First-principles data

VWCAs (R3m); PW91; electronic DOS in a window of about ±0.2 eV centered on the Fermi energy: 0.599 states/eV per atom; average vF: 3.093 10⁵ m/s
TiVGe₂ (Pmm2); SevenNet-0 (machine-learned potential) (remark: doubtful: it relaxed to a cell whose proportions differ from the given one's by over 8%); bulk modulus B0: 117 GPa
SnSiO4 (Cmmm), +2.4% biaxial strain in the (010) plane; RPBE; elastic strain energy: 22.11 meV per atom; average in-plane stress (tensile positive): 13.17 GPa
Co₂NiSi₆ (P3̄m1); rSCAN; calculated band gap: 0.00 eV
SrAl₂ZrO₆ (Imm2), ε_biax = +0.8% in the (001) plane; DFT (PBE); elastic strain energy: 1.076 meV per atom; average in-plane stress (tensile positive): 2.305 GPa
boron antimonide (P6̄m2); DFT-LDA; modulus of rigidity (Hill average): 31.46 GPa; Young's modulus (Voigt–Reuss–Hill average): 79.08 GPa; stiffness matrix element C11: 271.4 GPa; stiffness matrix element C12: 98.28 GPa; stiffness matrix element C13: 3.17 GPa; stiffness matrix element C33: 24.42 GPa
Mn₃NiAs (P4/mmm); PET-OMat-S (machine-learned potential) (remark: not the ground state); stiffness matrix element C11: 242.7 GPa; stiffness matrix element C12: -1.93 GPa; stiffness matrix element C13: 17.45 GPa; stiffness matrix element C33: 252.6 GPa; stiffness matrix element C44: -1.51 GPa
NaCl-type yttrium arsenide; r2SCAN meta-GGA; atomic volume: 24.7 Å3/atom; vs measured: volume 24.21 Å³/atom (diffraction)
Fe7Ni (P-6m2), -2% uniaxial strain along [0001]; EAM (force field); atomic volume: 11.7 Å3/atom
CdHgO₂ (P3m1); HSE06 hybrid DFT; calculated band gap: 0.00 eV
LaTaO4 (P2/c); MACE-MPA-0 (machine-learned potential); modulus of rigidity (Hill average): 57.65 GPa; Young's modulus (Voigt–Reuss–Hill average): 151.3 GPa; VRH Poisson's ratio: 0.312; polycrystalline longitudinal sound velocity: 5.287 km s⁻¹; polycrystalline transverse sound velocity: 2.764 km s⁻¹; Debye temperature derived from elastic moduli: 381.2 K
Cu₃TaAs₂I₂ (Cmm2); PW91; hole eff. mass (directional harmonic avg.): 0.501 mₑ
Ni₃Sn₂Bi₂ (Cm), ε_biax = -2% in the (010) plane; DFT-LDA; atomic volume: 18.0 Å3/atom
Ti4NbN5 (C2/m); LAK (remark: doubtful: it includes the strain energy of another functional's geometry); ΔEf: -1.68 eV/atom
Cs₂LiIrC₆N₆ (Fm3̄m); mBJ (remark: doubtful); effective mass of electrons: 1.83 mₑ
SrCaTi₂O₆ (Cmmm); DFT (PBE); hole eff. mass (directional harmonic avg.): 1.165 mₑ
ZrTiN₂ (P4/mmm); DFT-LDA; ΔEf: -2.10 eV/atom
SnSi5C6 (P3m1), +0.75% biaxial strain in the (10-10) plane; HSE06@PBE; calculated band gap: 1.69 eV
Co₂Ni₂SiGe₃ (Pm), ε_biax = -0.8% in the (001) plane; r2SCAN meta-GGA; calculated band gap: 0.00 eV
NiRh₂Al₅ (Pmm2); PET-OMat-S (machine-learned potential); atomic volume: 14.2 Å3/atom
Mg2HfSiP4 (I-4), at 10 GPa; PET-MAD-S 1.6 (machine-learned potential); atomic volume: 15.8 Å3/atom
W₄C₃Si₅ (Cm); DFT (PBE); electronic DOS in a window of about ±0.4 eV centered on the Fermi energy: 0.288 states/eV per atom
gallium antimonide-I, [111] axis strained by +3%, remaining dimensions unchanged; DFT (PBE); mean nearest-neighbour distance: 2.707 Å; shortest Sb–neighbor distance in the first coordination shell: 2.707 Å; largest Sb–ligand distance in the first coordination shell: 2.744 Å
Co2AgCu2 (C2/m), -2% uniaxial strain along [001]; DFT (PBEsol); total magnetic moment per atom: 0.65 μB per atom